DFT results

## tetragonal La2Co2AlAs (P4mm), +1.5% biaxial strain in the (001) plane
PW91 results
mean density of states in a window of roughly ±0.2 eV centred on EF: 0.667 states/eV per atom
electron spin polarization in an energy window around EF: -0.33 %
maximum spin magnetic moment on a single atom: 0.684 μ_B

## NaMg4LaSb4 (P2/m), on the lattice of NaMg4LaBi4
BLYP+D3 results
theoretical E_gap: 0.64 eV

## tetragonal LaYV2O8 (I-4m2), +3.38% shear strain between [110] and [001]
GGA-PBEsol results
theoretical E_gap: 2.92 eV

## triclinic V7ZnO12 (P-1)
PBE+U results
unit cell dimension a: 6.405 Å
b-axis length: 6.481 Å
unit-cell parameter c: 6.514 Å

## Pt (Fm-3m), at 1.5 GPa
GGA-PBEsol results
unit cell dimension a: 3.910 Å
ρ: 21.68 g/cm³
average nearest-neighbor distance ⟨dNN⟩: 2.765 Å
shortest Pt nearest-neighbour distance: 2.765 Å
longest Pt–neighbour distance in the first coordination sphere: 2.765 Å
relative volume variation: -0.509 %
measured: Pt (fcc, Fm-3m) at ambient pressure: a = 3.924 Å; Pt (native platinum, Fm-3m) at ambient pressure: density 21.45 g/cm³

## tetragonal VZr2N3 (I4/mmm), on the lattice of HfZr2N3
GGA-PBE results
mean density of states in a window of roughly ±0.2 eV centred on EF: 0.505 states/eV per atom
electron spin polarization in an energy window around EF: 38.68 %
maximum spin magnetic moment on a single atom: 1.726 μ_B
free-carrier plasma energy averaged over all directions: 5.184 eV
free-carrier plasma energy in the ab plane: 5.937 eV
free-carrier plasma energy in the c direction: 3.185 eV

## LaLuSi2O7 (C2), +4.5% shear strain between [100] and [010]
GGA-PBEsol results
theoretical E_gap: 4.64 eV

## orthorhombic Pt2Ge (Pnma), on the lattice of Co2Ge
GGA-PBEsol results
theoretical E_gap: 0.00 eV